compound	space group	functional	result	experimental value
orthorhombic LiCrF4	Cmmm	r2SCAN+U	theoretical direct gap Eg^dir 3.41 eV	-
SbPO4	P21/m	derived from perturbation theory for the dielectric response (r2SCAN)	birefringence in the layer plane 0.084	-
hexagonal ScTi2B6	P6/mmm	PBEsol, Reuss's bound at 300 K	bulk modulus in the Reuss approximation at 300 K calculated with the PBEsol functional 230 GPa	-
tetragonal KZn2ReN4	I-42m	r2SCAN meta-GGA	magnetic moment 0.00 μB/atom	-
tetragonal OsIr3PtBe3	P4mm	BEEF-vdW	V/N 12.0 Å^3/atom	-
C11b MoSi2	-	r2SCAN+rVV10	V/N 13.3 Å^3/atom	volume = 13.42 Å³/atom (diffraction)
Hf2CTe	P63/mmc	DFT (PBEsol)	electron-phonon resistivity at 300 K 13.4 micro-ohm cm	-
cubic RuSeS	P213	HSE06 hybrid DFT	theoretical direct gap Eg^dir 1.71 eV	-